In experiments on CsI (Pm-3m), the highest zone-centre phonon is 63.7 cm⁻¹ (give or take 1.7). According to RPBE, CsCl-type CsI (Pm-3m) (remark: without LO-TO splitting) has a highest-frequency Γ mode without LO–TO splitting of 31 1/cm.

According to r2SCAN meta-GGA, GdAg2 (I4/mmm) (remark: in its own antiferromagnetic order) has a magnetization M of 0.00 μ_B/atom.